Calculated properties

Crystal; Space group; Theory; Energy of formation [eV/atom]; measured
La2TeS2; P-3m1; r2SCAN+rVV10; -2.34; -
NaAcTe2; #225; r2SCAN+rVV10; -1.52; -
MgCu2 Laves phase; -; r2SCAN; -0.13; formation enthalpy -35 kJ/mol (by solution calorimetry in liquid aluminium)
InOBr; #129; r2SCAN+rVV10; -1.40; -
TlBiO2(NO3)2; #17; r2SCAN+rVV10; -0.65; -
LiS; #225; PBE; -0.53; -
RhSiTe; #164; r2SCAN+D4; -0.19; -
ThCdAsN; R-3m; HSE06+D3; -1.18; -